DFT results

| crystal | symmetry | system | method | remark | result | experimental value |
|---|---|---|---|---|---|---|
| PbS (lead(II) sulfide) | I4/mmm, No. 139 | (001) biaxial strain, ε_∥ = +2.25% | GGA-PBE | - | cell parameter a 4.338 Å; c 5.969 Å | - |
| HfGeSi₄N₈ | R3m, No. 160 | - | DFT-LDA | - | electron effective mass 0.37 m0 | - |
| MoO2Br2 | - | Cl substituting for O (site 2 of 2) in a sheet, 12.5% Cl | HSEsol | - | calculated largest spacing between adjacent energy levels near the Fermi level 0.772 eV; calculated HOMO-LUMO gap 0.454 eV; net spin magnetisation per cell 1 μ_B; maximum site-projected spin moment 0.618 μ_B | - |
| NbMoSe4 | Pmma | sheet, 2 layers | PBE+D3(BJ) | - | mean density of states in a window of roughly ±0.2 eV centred on E_F 0.662 states/eV per atom | - |
| rhombohedral BiFeO3 | R3c | neutral Bi vacancy, 30-atom cell | WC | - | net spin magnetisation per cell 1 μ_B; maximum site-projected spin moment 3.692 μ_B | - |
| In₂BrI | Amm2, No. 38 | - | GGA-PBEsol | - | mean atomic volume 32.3 A^3/atom | - |
| RhCu₃Al₈ | C2, No. 5 | point defect Vac_Cu (q = 0) (next to 8 Al and 2 Cu), 36-atom supercell | DFT-LDA | - | mean density of states in a window of roughly ±0.4 eV centred on E_F 0.386 states/eV per atom | - |
| Ni₂AuSn(110) | Fm3̄m, No. 225 | film 6.5 angstroms in thickness | GGA-PBE | - | mean density of states in a window of roughly ±0.2 eV centred on E_F 0.635 states/eV per atom | - |
| Sb₄Sn₃Ge₅ | P2, No. 3 | - | PET-OMAD-S (machine-learned potential) | - | E_f 0.13 eV/atom | - |
| MoSe₂ (molybdenum diselenide) | - | point defect Fe_Mo in a sheet, Fe doping level: 8.33% | GGA-PBE | - | workfunction 4.59 eV | - |
| TiCoNi₂Al₂(010) | Amm2, No. 38 | film 8.1 angstroms in thickness | DFT-LDA | doubtful: it includes the strain energy of another functional's geometry | E_surf 2.11 J m-2 | - |
| SrZrO₃ (SZO) | P4/mbm, No. 127 | - | rigid-ion Morse (force field) | - | mean atomic volume 14.1 A^3/atom | SrZrO3 (Pnma): volume 13.79 Å³/atom (diffraction) |
| GaBi (gallium bismuthide) | P4/nmm, No. 129 | (001) face, film 9.4 angstroms in thickness | GGA-PBE | - | workfunction 4.34 eV | - |
| TiVWN3 | Amm2 | - | PET-MAD-S 1.6 (machine-learned potential) | - | minimum optical phonon frequency ω_min at the Γ point (imaginary modes negative) 183.4 cm^-1 | - |
| AuCu3-type YPt₃ | - | point defect Ni_Pt, substitution level 1/24 | GGA-PBEsol | - | cell parameter a 4.054 Å; mean dopant–neighbour distance over the 12 closest atoms 2.839 Å; atomic volume change ΔΩ/Ω_0 -0.616 % | - |
| TiNb₂MoN₄ | P6̄m2, No. 187 | - | PET-MAD-S 1.6 (machine-learned potential) | - | bulk modulus B 263 GPa | - |